formula; symmetry; system; functional; remark; calculated E_gap [eV]; measured
ordered Mg0.25Cd0.25Zn0.5O; P4mm; -; SCAN; -; 0.00; -
zincblende AlP; F-43m; [110]–[001] shear strain: +2.25%; PW91; -; 1.46; unstrained AlP (zincblende, F-43m): band gap 2.52 eV (300 K, indirect)
HgZnSiSe2S2; P-4; (110) in-plane biaxial strain of +3%; mBJ; -; 1.72; -
ordered CdS0.75Se0.25; P3m1; pressure: 8 GPa; PBE; -; 0.98; -
ordered Ge0.125Si0.875C; Pm; -; HSE06@PBE; -; 3.06; -
Ga2AlAs2Sb; Cm; [001]–[010] shear strain: +1.5%; HSE06@PBE; -; 0.67; -
HfRuSi4; Amm2; pressure: 4 GPa; BLYP; -; 0.00; -
ordered Hf0.25Zr0.5Ti0.25O2; P-42m; pressure: 2.5 GPa; r2SCAN0; -; 6.19; -
SnSi5C6; C2; pressure: 10 GPa; r2SCAN; -; 1.73; -
NbSb2; C2/m; -; PBEsol; -; 0.00; -
ordered Ga1.5Al0.5O3; R3; (0001) in-plane biaxial strain of +0.8%; HSE06@PBE; -; 5.03; Ga1.5Al0.5O3 (alloy, monoclinic beta, C2/m): band gap 5.15 eV (film, XPS energy loss onset)
SnSSe; P3m1; uniaxial strain ∥ [1-100]: +2.4%; LDA; -; 0.37; SnSSe (alloy, P-3m1): band gap 1.59 eV (nanostructure, diffuse reflectance)
TiSiN2O; Cc; +2.4% biaxial strain in the (010) plane, other dimensions held; r2SCAN; -; 2.59; -
Li4NiHg2Sn; R3m; uniaxial strain ∥ [0001]: +0.8%; r2SCAN; -; 0.00; -
Cs2Zn3N2S; P6/mmm; -; HSE06@PBE; -; 1.01; -
A15 V3Ge; Pm-3n; ε = +3% along [111], all other strain components zero; r2SCAN; -; 0.00; unstrained V3Ge (A15, Pm-3n): band gap 0 eV (a metal, no gap)
Zn3SiS; P3m1; -; r2SCAN+SOC; -; 0.00; -
PbCl2; Fm-3m; ε = +3% along [110], all other strain components zero; HSE06; -; 4.36; PbCl2 (Pnma): band gap 4.86 eV (probably a direct gap, at an unstated temperature, from optical spectra, on microcrystals embedded in NaCl)
ordered ZnSe0.5Te0.5; P3m1; -; HSE06; -; 1.43; ZnSe0.5Te0.5 (alloy, F-43m): band gap 2.12 eV
LiNiP2O7; C2; (100) in-plane biaxial strain of -0.8%; r2SCAN; doubtful: the gap is so narrow that the bands may be crossed or inverted; 0.14; -
La2FeSiO6; P-1; -; PBE; not the ground state; 0.24; -
ordered Cd0.25Mg0.5Zn0.25S0.75Se0.25; Cm; (001) in-plane biaxial strain of -2.4%; PBE0@PBE; -; 3.78; -
Li2BaTa2O7; I4/mmm; uniaxial strain ∥ [110]: +0.75%; r2SCAN; -; 2.67; -
zircon-type ZrSiO4; -; uniaxial strain ∥ [110]: -4.5%; PBE0@PBE; -; 7.45; unstrained ZrSiO4 (body-centred tetragonal, I41/amd): band gap 6.5 eV (approximate experimental value)